When YSc₃InN₅ [R3m] (under biaxial strain of +2.4% in the (0001) plane) is calculated with SevenNet-0 (machine-learned potential), the volume is 12.8 Å³/atom.

When Pb₃ZnS₄ [R-3m] is calculated with PBE+D3(BJ), the computed band gap is 0.16 eV.

We ran PBE+D3(BJ) on Sb2S3 [C2/m] (at 2 GPa) and found that its electron effective mass is 0.18 m_e.

Experimentally, BN (F-43m) has a volume of 5.91 Å³/atom (diffraction). When boron nitride [P-6m2] is calculated with vdW-DF2, the volume is 9.6 Å³/atom.

We ran PBEsol on a free-standing 2D crystal of GeSc₂Te₄ (uniaxial strain εxx = +1.6%, x ∥ shortest lattice vector) and found that its mean distance to the nearest neighbour is 2.861 Å, its height between the outermost atoms is 10.22 Å, its shortest distance from Te to its first shell of neighbours is 2.810 Å, its longest distance from Te to its first shell of neighbours is 3.047 Å and its transverse strain in the plane is -0.350 %.

When ordered ZnS₀.₅Se₀.₂₅Te₀.₂₅ [Pmm2] (under biaxial strain of -1% in the (010) plane) is calculated with MACE-MPA-0 (machine-learned potential), the volume is 23.0 Å³/atom.

When V₂WN₃ [P-62c] is calculated with PET-OMAD-S (machine-learned potential) (remark: without LO-TO splitting), the highest zone-center phonon is 695 cm-1.

When GeSi4C4Sn [Imm2] (+3% biaxial strain in the (001) plane) is calculated with r2SCAN (remark: doubtful: the k-mesh, or the interpolation on it, may be too coarse), the density of states within about 0.2 eV of the Fermi level is 0.127 states/eV per atom.

Experiment gives unstrained SiO2 (P3121) a volume of 12.56 Å³/atom (diffraction). When silica [I-4m2] (under biaxial strain of +0.75% in the (100) plane) is calculated with PBEsol, the volume is 21.3 Å³/atom.

We ran MACE-MPA-0+D3(BJ) (machine-learned potential) on MnBi2Se2Te2 [R3m] (+2% biaxial strain in the (0001) plane, other dimensions held) and found that its energy relative to the unstrained cell is 6.700 meV/atom and its mean in-plane stress, positive in tension is 1.843 GPa.

We ran PBEsol on InLiH₂F₂ [R3m] (under an applied pressure of 2 GPa) and found that its volume is 10.6 Å³/atom.

We ran GW (G0W0 from PBE) on K₂NaAsCl₆ [Fm-3m] (under an applied pressure of 2 GPa) and found that its computed smallest direct gap is 5.132 eV.